With SevenNet-0 (machine-learned potential), we obtain for tetragonal Ru5Si4Ta in P4/mmm (+1.5% biaxial strain in the (110) plane, other dimensions held) (remark: without LO-TO splitting) a highest optical phonon frequency at Γ of 322 cm⁻¹.
With PET-OMAD-S (machine-learned potential), we obtain for hexagonal Hg3STe2 in P6_3mc (remark: without LO-TO splitting) a highest optical phonon frequency at Γ of 248 cm⁻¹.
With MACE-MPA-0 (machine-learned potential), we obtain for cubic AlBaZn2 in Fm-3m (remark: without LO-TO splitting) a highest optical phonon frequency at Γ of 144 cm⁻¹.
Calculations on Zn4InGaO7 in P63/mmc (+2.4% biaxial strain in the (0001) plane, other dimensions held) with r2SCAN meta-GGA (remark: without LO-TO splitting) yield a highest optical phonon frequency at Γ of 603 cm⁻¹.
With PET-OMat-S (machine-learned potential), we obtain for NbW2Au3 in P4/mmm (remark: without LO-TO splitting) a highest optical phonon frequency at Γ of 179 cm⁻¹.
Calculations on hexagonal As2BaCa in P-6m2 with HSE06 hybrid DFT (remark: without LO-TO splitting) yield a highest optical phonon frequency at Γ of 230 cm⁻¹.
With HSE06 hybrid DFT, we obtain for monoclinic CGaMn2 in C2/m (remark: doubtful; without LO-TO splitting) a highest optical phonon frequency at Γ of 568 cm⁻¹.
Calculations on orthorhombic GeS4Sn in Cmmm with DFT-LDA (remark: without LO-TO splitting) yield a highest optical phonon frequency at Γ of 370 cm⁻¹.
Calculations on rhombohedral Pb3SSnTe3 in R3m (+1% uniaxial strain along [0001]) with r2SCAN meta-GGA (remark: without LO-TO splitting) yield a highest optical phonon frequency at Γ of 184 cm⁻¹.
Calculations on tetragonal Nb2Pd in P4/nmm with HSE06 hybrid DFT (remark: without LO-TO splitting) yield a highest optical phonon frequency at Γ of 250 cm⁻¹.
With PET-OMAD-S (machine-learned potential), we obtain for monoclinic O4ScV in P2/c (remark: without LO-TO splitting) a highest optical phonon frequency at Γ of 838 cm⁻¹. When O4ScV (I41/a) is measured, the highest zone-centre phonon is 826.1 cm⁻¹ (powder, Raman).
With r2SCAN meta-GGA, we obtain for monoclinic N2OSiTi in Cc (remark: without LO-TO splitting) a highest optical phonon frequency at Γ of 972 cm⁻¹.
Calculations on orthorhombic Ge2MoSi2Ti in Amm2 (-1% uniaxial strain along [001]) with DFT (PBEsol) (remark: without LO-TO splitting) yield a highest optical phonon frequency at Γ of 341 cm⁻¹.
With LDA+U, we obtain for BeZn2Te3 in P3m1 (at 0.5 GPa) (remark: without LO-TO splitting) a highest optical phonon frequency at Γ of 481 cm⁻¹.
Calculations on orthorhombic LuN2OTa in Pmc2_1 with r2SCAN meta-GGA (remark: without LO-TO splitting) yield a highest optical phonon frequency at Γ of 931 cm⁻¹.
With DFT (PBEsol), we obtain for InBSb2 in P-4m2 (+2% uniaxial strain along [100], other dimensions held) (remark: without LO-TO splitting) a highest optical phonon frequency at Γ of 480 cm⁻¹.